crystal & space group & case & method & remark & calculated E_g^dir [eV] & experimental value \\
\hline
trigonal ordered SnS0.5Se1.5 & P3m1 & -1% biaxial strain in the (0001) plane & DFT (PBE) & - & 0.903 & - \\
trigonal Mg2Hg4S3Se3 & P3m1 & - & DFT (r2SCAN) & doubtful: the gap is so narrow that the bands may be crossed or inverted & 0.118 & - \\
monoclinic magnesium metasilicate & C2/m & +3% biaxial strain in the (100) plane, other dimensions held & DFT-LDA & - & 4.484 & unstrained MgSiO3 (enstatite, Pbca): band gap 8.8 eV (300 K, normal-incidence specular reflectance) \\
MgCd2ZnS4 & P3m1 & +1.6% uniaxial strain along [11-20], other dimensions held & HSE06@PBE & - & 2.364 & - \\
Pt4Tl2Bi3Br3 & - & nanosheet, on the lattice of Pt4Tl2Bi3I3 & HSE06@PBE & - & 1.761 & - \\
monoclinic ordered Ge0.5Si0.5O2 & P21 & at 3 GPa & HSE06@PBE & - & 6.119 & - \\
hexagonal ordered W0.5Mo0.5Te2 & P-6m2 & - & GW (G0W0 from PBE) & - & 1.252 & - \\
tetragonal lithium hexafluorotitanate & P42/mnm & - & PBEsol0 & - & 7.440 & - \\
trigonal WMoS2Se2 & P3m1 & -4.5% biaxial strain in the (0001) plane & PBE+D3(BJ) & - & 1.512 & WMoS2Se2 (alloy, P63/mmc): optical gap 1.74 eV (nanostructure, UV-Vis absorbance) \\
trigonal BiGe2InTe5 & P3m1 & - & DFT-LDA & doubtful: the gap is so narrow that the bands may be crossed or inverted & 0.587 & - \\
trigonal GaBP2 & P3m1 & +1% biaxial strain in the (0001) plane & DFT-LDA & - & 0.959 & - \\
monoclinic Ga3Al2BN6 & Cm & - & HSE06@PBE & - & 4.384 & - \\
monoclinic Ge2BiSb3Te8 & Pm & - & HSE06@PBE & doubtful: the step to a band edge, which was taken from another method's bands, may not hold here & 0.475 & - \\
BN & Fmm2 & - & r2SCAN+rVV10 & - & 5.178 & BN (hexagonal (layered), P63/mmc): smallest direct gap 6.42 eV (film, 300 K, photocurrent excitation spectroscopy) \\
In3GaSe3S & - & nanosheet, -2.4% biaxial strain in its plane & HSE06@PBE & - & 2.762 & - \\
monoclinic BST50 & Cm & -1.5% uniaxial strain along [010] & DFT (PBEsol) & - & 2.196 & BaSrTi2O6 (alloy, Pm-3m): smallest direct gap 3.96 eV (film, optical transmittance) \\